Calculated properties

Q: What does PET-OMAD-S+D3(BJ) (machine-learned potential) give for PbSi5C6 in P3m1?
A: The isotropic shear modulus μ (Hill approximation) is 137.2 GPa, the E_VRH is 333.5 GPa, the stiffness matrix element C11 is 402.6 GPa, the stiffness matrix element C12 is 111.4 GPa, the stiffness matrix element C13 is 64.56 GPa and the stiffness matrix element C33 is 475.1 GPa.

Q: What does PET-OMAD-S (machine-learned potential) give for zinc-blende CdS in F-43m?
A: The isotropic shear modulus μ (Hill approximation) is 16.67 GPa, the E_VRH is 45.79 GPa, the stiffness matrix element C11 is 72.41 GPa, the stiffness matrix element C12 is 53.96 GPa, the stiffness matrix element C44 is 24.77 GPa and the νH is 0.373.
Measurements on CdS (P63mc) find a Poisson's ratio of 0.38. Measurements on CdS (hexagonal, P63mc) find a shear modulus of 15 GPa (293 K, polycrystal average from single-crystal data) and a Young's modulus of 42 GPa (polycrystal, 293 K).

Task: estimate the SevenNet-l3i5 (machine-learned potential) result for intermetallic MnFe2Ni9 in P-3m1.
Answer: isotropic shear modulus μ (Hill approximation) 79.71 GPa, E_VRH 209.4 GPa, stiffness matrix element C11 323.2 GPa, stiffness matrix element C12 136.8 GPa, stiffness matrix element C13 109.9 GPa and stiffness matrix element C33 327.1 GPa

Q: What does PET-OMat-S (machine-learned potential) give for lithium chromium sulfide (Li3CrS4) in P-43m?
A: The isotropic shear modulus μ (Hill approximation) is 4.37 GPa, the E_VRH is 11.70 GPa, the stiffness matrix element C11 is 27.51 GPa, the stiffness matrix element C12 is 4.18 GPa, the stiffness matrix element C44 is 1.94 GPa and the νH is 0.337.

Task: estimate the PBEsol result for 2H-indium arsenide (remark: doubtful).
Answer: isotropic shear modulus μ (Hill approximation) 24.81 GPa, E_VRH 64.78 GPa, stiffness matrix element C11 90.73 GPa, stiffness matrix element C12 43.52 GPa, stiffness matrix element C13 30.50 GPa and stiffness matrix element C33 108.7 GPa
In experiments on InAs (F-43m), the shear modulus is 28 GPa and the Young's modulus is 74 GPa.

Task: estimate the PET-OMat-S (machine-learned potential) result for zirconium tantalum carbide (ZrTa6C7) in R-3m.
Answer: isotropic shear modulus μ (Hill approximation) 181.8 GPa, E_VRH 452.6 GPa, stiffness matrix element C11 526.9 GPa, stiffness matrix element C12 164.9 GPa, stiffness matrix element C13 196.2 GPa and stiffness matrix element C33 488.2 GPa

Task: estimate the PET-MAD-S 1.6+D3(BJ) (machine-learned potential) result for Zn6STe5 in Cm.
Answer: isotropic shear modulus μ (Hill approximation) 25.59 GPa and E_VRH 66.07 GPa

Task: estimate the PET-OMat-S (machine-learned potential) result for potassium palladium arsenide (KPd2As2) in P4/mmm.
Answer: isotropic shear modulus μ (Hill approximation) 29.45 GPa, E_VRH 75.78 GPa, stiffness matrix element C11 115.3 GPa, stiffness matrix element C12 20.11 GPa, stiffness matrix element C13 45.64 GPa and stiffness matrix element C33 80.40 GPa

Q: What does PET-OMat-S (machine-learned potential) give for B2 ScAl in Pm-3m?
A: The isotropic shear modulus μ (Hill approximation) is 39.45 GPa, the E_VRH is 101.0 GPa, the stiffness matrix element C11 is 89.54 GPa, the stiffness matrix element C12 is 70.16 GPa, the stiffness matrix element C44 is 90.27 GPa and the νH is 0.280.

Task: estimate the PET-OMAD-S (machine-learned potential) result for sodium hexafluorophosphate (NaPF6) in Fm-3m.
Answer: isotropic shear modulus μ (Hill approximation) 9.48 GPa, E_VRH 24.94 GPa, stiffness matrix element C11 55.64 GPa, stiffness matrix element C12 5.80 GPa, stiffness matrix element C44 4.30 GPa and νH 0.315

Q: What does PBEsol give for mercury selenide (HgSe) in F-43m (lattice parameters set to HgS values)?
A: The isotropic shear modulus μ (Hill approximation) is 6.03 GPa, the E_VRH is 17.72 GPa, the stiffness matrix element C11 is 97.01 GPa, the stiffness matrix element C12 is 92.47 GPa, the stiffness matrix element C44 is 11.33 GPa and the νH is 0.469.
Experimentally, unstrained HgSe (F-43m) has a shear modulus of 14.8 GPa (isotropic average of measured elastic constants), a C12 of 43.1 GPa (single crystal, 298 K), a C44 of 22 GPa (at 300 K, by pulse-echo sound-velocity measurements) and a Poisson's ratio of 0.361 (isotropic average of measured elastic constants). Experimentally, unstrained HgSe (cubic, F-43m) has a C11 of 61 GPa.

Q: What does GFN1-xTB (tight binding) give for diamond cubic tin?
A: The isotropic shear modulus μ (Hill approximation) is 17.86 GPa, the E_VRH is 48.66 GPa, the stiffness matrix element C11 is 74.51 GPa, the stiffness matrix element C12 is 50.89 GPa, the stiffness matrix element C44 is 23.57 GPa and the νH is 0.362.
As measured, it has a C11 of 69 GPa (gray tin, 300 K), a C12 of 29.3 GPa (gray tin) and a C44 of 36 GPa (gray tin (α), single crystal). As measured, Sn (I41/amd) has a Poisson's ratio of 0.36. As measured, Sn (tetragonal (white tin), I41/amd) has a Young's modulus of 53 GPa. As measured, Sn (β, I41/amd) has a shear modulus of 18.4 GPa (293 K).

Task: estimate the PET-MAD-S 1.6 (machine-learned potential) result for V2H in C222.
Answer: isotropic shear modulus μ (Hill approximation) 31.27 GPa, E_VRH 88.44 GPa, νH 0.414, polycrystalline longitudinal sound velocity 6.032 km s⁻¹, polycrystalline transverse sound velocity 2.311 km s⁻¹ and θD from the mean sound velocity 365.6 K

Q: What does PBE give for ordered Mg0.5Zn0.5O in R-3m?
A: The isotropic shear modulus μ (Hill approximation) is 76.50 GPa, the E_VRH is 197.7 GPa, the energy per atom referenced to the Cm structure is 43.05 meV per atom, the polycrystalline transverse sound velocity is 3.870 km s⁻¹ and the θD from the mean sound velocity is 599.0 K.

Task: estimate the MACE-MPA-0+D3(BJ) (machine-learned potential) result for TaNb2P3 in Cm.
Answer: isotropic shear modulus μ (Hill approximation) 130.5 GPa, E_VRH 336.0 GPa, νH 0.287, polycrystalline longitudinal sound velocity 7.194 km s⁻¹, polycrystalline transverse sound velocity 3.930 km s⁻¹ and θD from the mean sound velocity 528.4 K

Task: estimate the MACE-MPA-0 (machine-learned potential) result for LiBiZrTiO6 in Cm.
Answer: isotropic shear modulus μ (Hill approximation) 23.34 GPa, E_VRH 60.55 GPa, νH 0.297, polycrystalline longitudinal sound velocity 4.082 km s⁻¹, polycrystalline transverse sound velocity 2.194 km s⁻¹ and θD from the mean sound velocity 292.9 K

Q: What does PET-OMat-S+D3(BJ) (machine-learned potential) give for cubic K2SnBr6 in Fm-3m?
A: The isotropic shear modulus μ (Hill approximation) is 7.20 GPa, the E_VRH is 18.66 GPa, the stiffness matrix element C11 is 21.30 GPa, the stiffness matrix element C12 is 12.24 GPa, the stiffness matrix element C44 is 9.81 GPa and the νH is 0.296.

Q: What does PET-MAD-S 1.6 (machine-learned potential) give for intermetallic RuCu2Al6 in Cmmm?
A: The isotropic shear modulus μ (Hill approximation) is 37.14 GPa, the E_VRH is 99.54 GPa, the highest Gamma-point phonon wavenumber of the calculated cell is 333.5 1/cm and the total energy with respect to the I4/mmm-ordered phase is 12.07 meV per atom.

Q: What does MACE-MPA-0 (machine-learned potential) give for beryllium magnesium oxide (Be3MgO4) in Pm?
A: The isotropic shear modulus μ (Hill approximation) is 89.92 GPa, the E_VRH is 229.9 GPa, the νH is 0.279, the polycrystalline longitudinal sound velocity is 10.07 km s⁻¹, the polycrystalline transverse sound velocity is 5.580 km s⁻¹ and the θD from the mean sound velocity is 914.4 K.

Q: What does PET-OMat-S (machine-learned potential) give for intermetallic CuPtNiAl3 in Amm2?
A: The isotropic shear modulus μ (Hill approximation) is 50.54 GPa, the E_VRH is 136.4 GPa, the νH is 0.350, the polycrystalline longitudinal sound velocity is 5.151 km s⁻¹, the polycrystalline transverse sound velocity is 2.477 km s⁻¹ and the θD from the mean sound velocity is 349.2 K.

Q: What does EAM (force field) give for hcp Fe in P63/mmc?
A: The isotropic shear modulus μ (Hill approximation) is 27.82 GPa, the E_VRH is 76.51 GPa, the stiffness matrix element C11 is 142.8 GPa, the stiffness matrix element C12 is 115.4 GPa, the stiffness matrix element C13 is 48.48 GPa and the stiffness matrix element C33 is 208.5 GPa.
As measured, Fe (Im-3m) has a Young's modulus of 207 GPa (ingot iron). As measured, Fe (bcc, Im-3m) has a shear modulus of 81.6 GPa.

Q: What does SevenNet-0 (machine-learned potential) give for calcium cobalt vanadium oxide (Ca2CoVO6) in P4/mmm?
A: The isotropic shear modulus μ (Hill approximation) is 60.31 GPa, the E_VRH is 158.1 GPa, the stiffness matrix element C11 is 207.6 GPa, the stiffness matrix element C12 is 101.9 GPa, the stiffness matrix element C13 is 99.32 GPa and the stiffness matrix element C33 is 235.2 GPa.

Q: What does MACE-MPA-0 (machine-learned potential) give for Sr2HfTiO6 in Amm2?
A: The isotropic shear modulus μ (Hill approximation) is 78.70 GPa, the E_VRH is 197.5 GPa, the νH is 0.255, the polycrystalline longitudinal sound velocity is 6.236 km s⁻¹, the polycrystalline transverse sound velocity is 3.577 km s⁻¹ and the θD from the mean sound velocity is 497.6 K.

Q: What does MACE-MPA-0 (machine-learned potential) give for LuAl3O6 in R3?
A: The isotropic shear modulus μ (Hill approximation) is 101.2 GPa, the E_VRH is 258.2 GPa, the stiffness matrix element C11 is 368.8 GPa, the stiffness matrix element C12 is 161.2 GPa, the stiffness matrix element C13 is 97.54 GPa and the stiffness matrix element C33 is 303.0 GPa.